First-principles data

- SiO₂ [#180]: PBE0 calculated E_g^dir 8.280 eV [experiment: SiO2 (P42/mnm): optical gap = 8.75 eV (single crystal, 290 K, optical absorption threshold)]
- PbSrF₄ [#166]: HSE06@PBE calculated VBM–CBM gap 5.9 eV
- In₃Al₂GaS₆, two-dimensional crystal: HSE06@PBE calculated E_g^dir 2.984 eV
- NbAs [#225]: revPBE V/N 19 Å3/atom [experiment: NbAs (I41md): volume = 17.39 Å³/atom (diffraction)]
- ZnSiO₃ [#8]: PBE formation energy from the elements -2.0 eV/atom [experiment: ZnSiO3 (phase not stated): formation enthalpy = -306.95 kcal/mol, or -2.6621 eV/atom (298 K)]
- Li₂CoNiO₄ [#119]: PBE net magnetic moment μ 0.1 μ_B/atom
- MgZn₂S₃ [#8], Cm site ordering: MACE-MPA-0 (machine-learned potential) V/N 21 Å3/atom
- gamma-Ge3N4 [Fd-3m]: HSE06@PBE calculated E_g^dir 3.404 eV
- Sr3Au2 [R-3], +3.38% shear strain between [0001] and [11-20]: PBE DOS near E_F (about ±0.4 eV) 0.660 states/eV per atom, strain energy E_s 1.291 meV atom⁻¹, shear component of the stress tensor 0.364 GPa
- InGaAl2O6 [Pm]: PBEsol formation energy from the elements -2.4 eV/atom
- SnSi3O8 [C2/m], -0.5% biaxial strain in the (100) plane: SevenNet-0 (machine-learned potential) strain energy E_s 0.675 meV atom⁻¹, direction-averaged in-plane stress σ_ip (positive for tension) -2.369 GPa
- CoCdO₂ [#166], at the lattice parameters of CoNiO₂: PBE mean distance to the closest neighbouring atom 2.060 Å, mean distance between the cadmium site and the 6 closest atoms 2.204 Å